Calculated properties

SrPbAsI (Pmm2)
functional: DFT-PBE
volume per atom: 48.5 Å³ per atom

10H-ZnS (P63mc), uniaxial strain ε = -2% along [1-100]
functional: Stillinger-Weber (force field)
volume per atom: 19.7 Å³ per atom
experiment: unstrained ZnS (10-layer polytype, P63mc): volume = 19.76 Å³/atom (diffraction)

PdSe (P42/m)
functional: DFT-PBE
volume per atom: 20.5 Å³ per atom
experiment: PdSe (P42/mbc): volume = 19.50 Å³/atom (153 K, diffraction)

Zn3SeTe2 (C222)
functional: MACE-MPA-0 (machine-learned potential)
volume per atom: 27.7 Å³ per atom

ScInO3 (P63/mmc), at 6 GPa
functional: DFT-PBEsol
volume per atom: 12.4 Å³ per atom

B11 TiAg, uniaxial strain ε = +1.5% along [100]
functional: EAM (force field)
volume per atom: 17.8 Å³ per atom
experiment: unstrained TiAg (P4/mmm): volume = 17.17 Å³/atom (diffraction)

cubic perovskite BaZrO3, uniaxial strain ε = +0.8% along [111]
functional: PET-OMAD-S (machine-learned potential)
volume per atom: 14.7 Å³ per atom
experiment: unstrained BaZrO3 (Pm-3m): volume = 14.73 Å³/atom (diffraction)

D022 VNi3, uniaxial strain ε = +1% along [001]
functional: MEAM (force field)
volume per atom: 12.1 Å³ per atom
experiment: unstrained VNi3 (I4/mmm): volume = 11.14 Å³/atom (diffraction)

SrB6 (Pm-3m)
functional: DFT-r2SCAN
volume per atom: 10.5 Å³ per atom

Ca2AgSn (Amm2), uniaxial strain ε = -2.4% along [001]
functional: DFT-PBE
volume per atom: 28.3 Å³ per atom

In5BN6 (P3m1)
functional: SevenNet-0 (machine-learned potential)
volume per atom: 14.6 Å³ per atom

baddeleyite-type TiO2 (P21/c), +0.8% (001) biaxial strain
functional: PET-OMat-S (machine-learned potential)
volume per atom: 10.1 Å³ per atom
experiment: unstrained TiO2 (P21/c): volume = 8.68 Å³/atom (diffraction)

PtAgCuIn (Pmmm)
functional: PET-OMat-S (machine-learned potential)
volume per atom: 16.5 Å³ per atom

L10 FeNi (P4/mmm)
functional: SevenNet-l3i5 (machine-learned potential)
volume per atom: 11.3 Å³ per atom
experiment: volume = 11.49 Å³/atom (diffraction)

Rb2WBr6 (Fm-3m)
functional: DFT-r2SCAN
volume per atom: 32.2 Å³ per atom
experiment: volume = 32.06 Å³/atom (diffraction)

BaHg2PAs (P4mm)
functional: DFT-r2SCAN
volume per atom: 30.4 Å³ per atom